Computed values

| Formula | Space group | Theory | Remark | Theoretical electronic band gap [eV] | lab value |
|---|---|---|---|---|---|
| La3SbO7 | Cmcm | GW (G₀W₀@r2SCAN) | - | 5.13 | - |
| InBi | I4/m | r2SCAN+rVV10 | - | 0.00 | - |
| CsLiY2O4 | Cmcm, No. 63 | HSE06 | - | 5.10 | - |
| SrNbGe3 | P63/mmc, No. 194 | r2SCAN | - | 0.00 | - |
| BaCdO2 | Pnma, No. 62 | HSE06 | - | 2.26 | - |
| Tl3Ce3InS8 | R-3m | HSE06 | - | 1.04 | - |
| Ca3CrN4 | Pbca, No. 61 | HSE06 | - | 2.65 | - |
| LiCaAs | Pnma, No. 62 | HSE06 | - | 1.84 | - |
| AuAlTe2 | P42/m, No. 84 | HSE06 | - | 2.43 | - |
| Sr2AgAu3As4 | P-4m2, No. 115 | HSE06 | - | 0.00 | - |
| TmPaS4 | P2/m, No. 10 | HSE06 | 4f levels left out | 2.41 | - |
| CaCu3Co4O12 | Im-3, No. 204 | HSE06 | - | 0.00 | - |
| La2ScPd9 | P4/mmm, No. 123 | r2SCAN | - | 0.00 | - |
| PtAu8 | I4/mmm, No. 139 | r2SCAN | - | 0.00 | - |
| Ti5MnSb2 | I4/mcm | r2SCAN | - | 0.00 | - |
| LaBi2O4Cl | P4/mmm, No. 123 | HSE06 | - | 2.20 | LaBi2O4Cl (P21/c): band gap 2.79 eV (powder, optical absorption edge) |
| BaPO3F | P21/c, No. 14 | HSE06 | - | 7.32 | - |
| TlAuSnS3 | P21/m | HSE06 | - | 1.33 | - |
| Ca4NH5 | Immm, No. 71 | HSE06 | - | 2.45 | - |
| Mg5FeO6 | C2/m, No. 12 | HSE06 | - | 3.68 | - |
| Li2CaTiO4 | I-42m, No. 121 | HSE06 | - | 6.25 | - |
| La2Pt4GaGe3 | P-4m2, No. 115 | r2SCAN | - | 0.00 | - |
| CuAuTe2Se2 | P2/c, No. 13 | HSE06 | - | 0.25 | - |
| BaLaCdTaO6 | Cm | HSE06 | - | 5.28 | - |
| FePd3O6 | Cmmm | HSE06 | - | 0.59 | - |
| InCr5Se8 | F-43m, No. 216 | HSE06 | - | 0.19 | - |
| YMnGa4 | Pmma, No. 51 | r2SCAN | - | 0.00 | - |
| SrAgAs | I41md, No. 109 | HSE06 | - | 0.34 | - |
| Fe7Sn8 | P2/m | r2SCAN | - | 0.00 | - |
| Zr2TiNiIr2Al3 | Amm2, No. 38 | r2SCAN | - | 0.00 | - |
| CsInCl4 | I41/a | r2SCAN+rVV10 | - | 4.40 | - |
| C12H15BrN2O2 | P21/m, No. 11 | r2SCAN+rVV10 | - | 3.28 | - |